| compound | symmetry | system | theory | remark | result | expt. |
|---|---|---|---|---|---|---|
| Ta | Im-3m | - | r2SCAN+rVV10 | - | cohesive energy 8.31 eV/atom | cohesive energy 8.11 eV per atom (with the zero-point energy taken out) |
| gas-phase silylation SiH2Cl2 + SiH2Cl2 → SiH2ClSiHCl2 + HCl | - | - | PBE0-D3(BJ)//ωB97X-D3(BJ) | not checked against measurements | activation enthalpy at 298 K (from separated reactants, singlet path) 216.2 kJ/mol | - |
| the Si-terminated fluorite CoSi2(111) / 11.4 Cl atoms per nm² / Si-terminated fluorite CoSi2(111) junction | - | listed from the bottom up, close-packed rows parallel, the two leads twinned | LAK + Landauer transport | the same calculation in r2SCAN missed its lab check on sharp joins of pure metals; an idealized interface; tunneling, so only an order of magnitude | specific resistance 258 fΩ m²; mean electron reflection probability 99.5 %; Landauer conductance per area 0.003851 ×10¹⁵ S/m² | - |
| ZrF4(100) in the β phase | - | reaction Zr(OiPr)* + F* + iPrOH(g) → Zr(OiPr)2* + HF(g) at a top Zr atom (originally bonded to 6 F), 1.54 nm² supercell | RPBE//r2SCAN+rVV10 | not checked against measurements; a state may be metastable | reaction energy of the ligand's uptake 1.00 eV | - |
| gas-phase ion-pair formation e⁻ + SnH2(SiH3) → SnH2⁺ (as loosely held pieces) + SiH3⁻ + e⁻ | - | - | CCSD(T)//ωB97X-D3(BJ) | not checked against measurements | thermochemical threshold energy at 0 K 8.07 eV | - |
| isolated Ir adatom at an Zn-alloyed B-type step edge on Ir(111) (Zn in alternate edge sites) | - | - | r2SCAN+rVV10 | the adatom is metastable, as it's lower once it enters or rearranges the surface; the added element's arrangement is assumed | distance to the nearest Ir atom (at the step's foot) 2.48 Å; Bader charge (at the step's foot) -0.15 e; magnitude of its Hirshfeld spin moment (at the step's foot) 0.24 μB | - |
| *Ru(C2H5)Cl(CO)3 → *RuCl(CO)3 + *C2H5 on the Al-terminated (100) facet of RuAl | - | - | rev-vdW-DF2 | this method missed its lab check | activation barrier from the adsorbed reactant 0.65 eV | - |
| hydrogenated amorphous silicon carbonitride (SiCN:H) with 39% H (modelled as Si36N22C28H54) | - | reaction Si-H + NH3 → Si-NH2 + H2 of one molecule with one Si-H bond, at one 1.47 Å bond picked as typical, with the attacked Si bonded to 1 H and 3 N, and the leaving H to 1 Si, with the molecule beside it, before it reacts | r2SCAN+rVV10 | the glass is a bond-switching model | distance from the attacked Si to the leaving H 1.47 Å; distance from the attacked Si to the molecule's N 4.74 Å; distance from the molecule's N to the transferred H 1.02 Å; distance from the leaving H to the transferred H 2.56 Å | - |
| isolated neutral Mn–Mn diatomic system | - | unrestricted formalism, lowest electronic state obtained | scalar-relativistic Hartree-Fock | unlike r2SCAN's | net number of unpaired spins (1.2 Å apart) 0.00; net number of unpaired spins (1.6 Å apart) 2; net number of unpaired spins (2.2 Å apart) 2; net number of unpaired spins (2.4 Å apart) 12 | - |
| an adlayer of atomic Mo on Mo/Si-terminated tetragonal MoSi2(110) | - | 1.25 nm² cell | rev-vdW-DF2 | not checked against measurements; at best metastable in rev-vdW-DF2 | mean formation energy per adsorbate (17.6 per nm², against Mo(s)) 0.76 eV | - |
| GaP | - | vacancy on the P sublattice, charge -2, spin 1/2, about C2 symmetry, nucleus: P with 4 Ga at 2.34 to 2.41 Å, 2.41 Å from the atom with the most spin, mean of 2 alike | HSE06 | this charge is never the stable one; the isotropic part lacks core polarization | principal ³¹P hyperfine value (smallest in size) 74.7 MHz; principal ³¹P hyperfine value (middle in size) 76.3 MHz; principal ³¹P hyperfine value (largest in size) 106 MHz | - |
| amorphous Si3N4 surface with 4.3 NH2 and 4.3 NH groups per nm² | - | O atom (in CH3O3S; bonded to S, and to Si of the surface) of reacted MeSO3H (split into CH3O3S (on Si) and H (on N)), θ = 0.86 nm⁻² | r2SCAN ΔSCF on r2SCAN+rVV10 geometries | not checked against measurements; one small patch, and a learned potential made the glass; the surface is metastable, as it has a lower form; other products may be lower | core-level O 1s binding-energy shift (relative to O bonded to S in gaseous MeSO3H) -1.01 eV; initial-state part of the O 1s shift (relative to O bonded to S in gaseous MeSO3H) 0.53 eV; final-state (screening) part of the O 1s shift (relative to O bonded to S in gaseous MeSO3H) -1.54 eV | - |